Calculated properties

Formula & Space group & System & Theory & Remark & Computed energy band gap [eV] & experiment \\
\hline
SrAlSiH & P3m1 & - & HSE06 hybrid DFT & - & 1.1 & band gap 0.63 eV (powder, optical absorption) \\
IrAsTe & Pca2$_{1}$ & (010) surface, 12.3 Å film & HSE06 hybrid DFT & - & 1.1 & - \\
FeCo$_{8}$ & I4/mmm & (100) surface, 3.7 Å film & r2SCAN meta-GGA & - & 0.0 & - \\
ordered In$_{0.75}$Al$_{0.25}$Sb & Amm2 & - & LAK & - & 0.7 & - \\
Mg$_{6}$Ir$_{2}$Rh & - & film with its surfaces parallel to the (0001) planes, about 8 Å thick (on the ordered crystal's own axes), with Ag for the outermost Mg & HSE06 hybrid DFT & - & 0.0 & - \\
MgSc$_{5}$Pt$_{4}$ & P4/mmm & (101) surface, 9.8 Å film & DFT (PBEsol) & - & 0.0 & - \\
B2CS & I-42d & (110) surface, 10.2 Å film & GW (G0W0 from PBEsol) & - & 1.7 & - \\
Pd$_{3}$NiCu$_{2}$ & P4/mmm & (110) surface, 8.3 Å film & HISS & - & 0.0 & - \\
TaNbSnO$_{6}$ & C2 & - & HSE06 hybrid DFT & - & 2.8 & - \\
TiNb$_{2}$ & I4/mmm & (101) surface, 12.4 Å film & DFT-LDA & - & 0.0 & - \\
samarium oxybromide (SmOBr) & P4/nmm & - & HSE06 hybrid DFT & doubtful & 3.3 & - \\
ScAlGe & P4/nmm & (100) surface, 11.6 Å film & HISS & - & 0.0 & - \\